r²SCAN run on half-Heusler HfPdSn, biaxially strained by +1.2% in the (111) plane finished: lattice constant a = 6.351 Å, density = 10.47 g/cm³, mean distance to the nearest neighbour = 2.723 Å, shortest distance from Sn to its first shell of neighbours = 2.730 Å, longest distance from Sn to its first shell of neighbours = 2.757 Å, strain normal to the (111) plane = -0.854 % [observed: unstrained HfPdSn (F-43m): a = 6.299 Å (diffraction)]
r²SCAN+D3(BJ) run on monoclinic Li1 Nb3 O8 (C2/c, No. 15) finished: hole mass (harmonic mean over directions) = 1.943 m_e
r²SCAN+SOC run on BaAgGaSn2 (I4mm) finished: volume = 26.6 Å³ per atom
r²SCAN run on tetragonal Ag1 Cd1 Cu1 Se4 Si1 (I-4, No. 82) finished: density = 5.441 g/cm³, mean distance to the nearest neighbour = 2.404 Å, lattice constant a = 5.832 Å, lattice constant c = 11.27 Å, mean distance from the Cd site to its 4 nearest neighbours = 2.688 Å
PBEsol run on tetragonal Ag1 Al7 La2 (P4mm, No. 99) finished: volume = 20.7 Å³ per atom
CHGNet 0.3.0 (machine-learned potential) run on monoclinic Pt1 V1 (P2_1/m, No. 11), constrained to the VNi lattice (remark: without LO-TO splitting) finished: top optical phonon = 322 cm⁻¹
r²SCAN run on trigonal La3 Sb2 Te1 (P-3m1, No. 164) finished: energy of formation = -1.67 eV per atom
HSE06 run on half-Heusler ZnNiSb (remark: doubtful: it includes the strain energy of another functional's geometry) finished: energy of formation = -0.31 eV per atom